Calculations on the Fr4OCl2 (100) surface (space group I4/mmm, #139) (11.6 Å thick layer) with HISS yield a calculated minimum direct energy gap of 2.024 eV.

With HISS, we obtain for InSbTe3 (space group Pnma, #62) a calculated minimum direct energy gap of 1.329 eV and a harmonic average of the effective mass of holes over crystal directions of 0.417 m_e.

Calculations on the (100) surface of GaAl2PSb2 (space group Imm2) (4.2 Å film) with N12-SX yield a calculated minimum direct energy gap of 2.434 eV.

Calculations on the Hg2SnSiAs4 (100) surface (space group I-4, #82) (6.0 Å thick layer) with HISS yield a calculated minimum direct energy gap of 1.779 eV.

Calculations on the InGa3AsSb3 (11-20) surface (space group R3m, #160) (8.6 Å thick layer) with DFT-HSE06 yield a calculated minimum direct energy gap of 1.428 eV.

With HISS+SOC, we obtain for the (010) surface of calcium lanthanum hafnium oxide CaLa2HfO6 (space group P21/c, #14) (6.0 Å thick layer) a calculated minimum direct energy gap of 5.068 eV.

Calculations on the barium metatantalate (010) surface (space group C2/m, #12) (7.8 Å thick layer) with DFT-HSE06 yield a calculated minimum direct energy gap of 5.288 eV. When bulk BaTa2O6 (tetragonal, P4/mbm) is measured, the band gap is 3.8 eV.

With SCAN, we obtain for the B2NP (110) surface (space group Pmc21, #26) (7.5 Å thick layer) a calculated minimum direct energy gap of 1.840 eV.

With HISS+SOC, we obtain for PbVAsO6 (space group P312) a calculated minimum direct energy gap of 2.031 eV and a harmonic average of the effective mass of holes over crystal directions of 0.586 m_e.

Calculations on the (100) surface of CuGa2AsSe2 (space group Cmc21) (11.9 Å film) with DFT-HSE06 yield a calculated minimum direct energy gap of 1.300 eV.

With HSE06+D3, we obtain for In2TeSe (space group P-3m1, #164) a calculated minimum direct energy gap of 0.968 eV and a harmonic average of the effective mass of holes over crystal directions of 0.232 m_e.

With DFT-HSE06, we obtain for In4GaAs2Sb3 (space group I-4m2, #119) a calculated minimum direct energy gap of 0.203 eV.

Calculations on the (010) surface of Pb3Sn2S2Te3 (space group Cm) (4.4 Å film) with DFT-HSE06 yield a calculated minimum direct energy gap of 1.760 eV.

With DFT-HSE06, we obtain for the intermetallic YCoSn (100) surface (space group Pnma, #62) (7.2 Å thick layer) (remark: doubtful) a calculated minimum direct energy gap of 0.410 eV.

With HSE12+SOC, we obtain for the (110) surface of rubidium gold carbide RbAuC2 (space group P4/mmm, #123) (9.5 Å thick layer) a calculated minimum direct energy gap of 3.060 eV.

With HISS, we obtain for the (010) surface of CdHg2Te3 (space group Cc) (13.8 Å film) a calculated minimum direct energy gap of 1.411 eV.

Calculations on the (11-20) surface of yttrium indium tin bromide YInSnBr6 (space group P312, #149) (14.8 Å thick layer) with DFT-PBEsol yield a calculated minimum direct energy gap of 2.736 eV.

With DFT (LDA), we obtain for an atomically thin sheet of Ge6SnTe8 (space group R-3, #148) (1-layer slab) (remark: doubtful: the gap is so narrow that the bands may be crossed or inverted) a calculated minimum direct energy gap of 0.357 eV.

With DFT-HSE06, we obtain for the (010) surface of magnesium mercury telluride MgHg2Te3 (space group Cc, #9) (6.9 Å thick layer) a calculated minimum direct energy gap of 1.866 eV.

With DFT-HSE06, we obtain for the (11-20) surface of CsAuF6 (space group R-3m) (16.1 Å film) a calculated minimum direct energy gap of 4.647 eV.

With DFT-r2SCAN, we obtain for the AgF2H (11-20) surface (space group R-3m, #166) (3.7 Å thick layer) a calculated minimum direct energy gap of 2.997 eV.

Calculations on the potassium dioxodithiomolybdate (001) surface (space group C2/c, #15) (12.3 Å thick layer) with DFT-HSE06 yield a calculated minimum direct energy gap of 3.331 eV.

Calculations on a sheet of Hf2SSe3 (space group Pmn21) (3 layers) with GLLB-SC yield a calculated minimum direct energy gap of 1.297 eV. When bulk Hf2SSe3 (alloy, P-3m1) is measured, the band gap is 1.35 eV (300 K, optical absorption edge).

Calculations on the intermetallic LiCaBi (100) surface (space group Pnma, #62) (7.7 Å thick layer) with DFT-r2SCAN yield a calculated minimum direct energy gap of 0.809 eV.

With TASK, we obtain for the SrGeN2 (110) surface (space group I-42d, #122) (4.0 Å thick layer) a calculated minimum direct energy gap of 2.591 eV.

With DFT-HSE06, we obtain for the Cs2CaClI3 (010) surface (space group Immm, #71) (6.0 Å thick layer) a calculated minimum direct energy gap of 5.013 eV.

Calculations on the Pb4STe3 (100) surface (space group C2/m, #12) (14.5 Å thick layer) with DFT-r2SCAN yield a calculated minimum direct energy gap of 1.368 eV.

Calculations on a sheet of Zr3SSe5 (space group P31m) (1 layer) with HSE06+D3 yield a calculated minimum direct energy gap of 2.001 eV.

With HSE12, we obtain for ScSiSe3 (space group R-3, #148) a calculated minimum direct energy gap of 2.458 eV and a harmonic average of the effective mass of holes over crystal directions of 1.757 m_e.

Calculations on the (010) surface of MgBi2O4 (space group C2/m) (6.7 Å film) with HSEsol yield a calculated minimum direct energy gap of 3.346 eV.

Calculations on a slab cut parallel to the (100) plane of Zn2Ge3O8 (roughly 10 angstroms thick, using the ordered phase's crystallographic axes) with HSE12s yield a calculated minimum direct energy gap of 5.017 eV.

With HSEsol, we obtain for an atomically thin sheet of Hf3S2SeTe3 (space group R3, #146) (1-layer slab) a calculated minimum direct energy gap of 1.226 eV.